Calculated properties

With a Pourbaix diagram (r2SCAN, with tabulated energies of ions and oxides), we obtain for NaO3 (Imm2) (pH: 14) a driving force to decompose in water at pH 14 and 1.23 V of 0.36 eV per atom, a share of its atoms other than O and H that dissolve or leave as gas at pH 14 and 1.23 V of 100 % and a volume of the solids with oxygen that it turns into at pH 14 and 1.23 V, over its own of 0.0.
Calculations on RbCoO2 (P4/nmm) (pH: 14) with a Pourbaix diagram (r2SCAN+U, with tabulated energies of ions and oxides) yield a driving force to decompose in water at pH 14 and 1.23 V of 0.32 eV per atom, a share of its atoms other than O and H that dissolve or leave as gas at pH 14 and 1.23 V of 50 % and a volume of the solids with oxygen that it turns into at pH 14 and 1.23 V, over its own of 0.5.